| formula | space group | functional | volume per atom [Å³ per atom] | measured |
|---|---|---|---|---|
| Mg3Hg2SeTe4 | Cm | DFT (PBEsol) | 32.4 | - |
| CuAgGaAlTe4 | C2 | r2SCAN meta-GGA | 28.9 | - |
| In2Sr2O5 | C2/m | r2SCAN meta-GGA | 14.8 | In2Sr2O5 (Ima2): volume = 15.46 Å³/atom (diffraction) |
| ordered Pt3Al0.5Ga0.5 | I-42m | DFT (PBEsol) | 14.6 | - |
| Mo3TaTi4C6 | P1 | r2SCAN meta-GGA | 11.6 | - |
| MnPdAu4Ni6 | Pmm2 | DFT (PBEsol) | 13.3 | - |
| BaHSeI | Cmc21 | DFT (PBEsol) | 34.0 | - |
| HgZn7Se2Te4S2 | P1 | DFT (PBEsol) | 25.0 | - |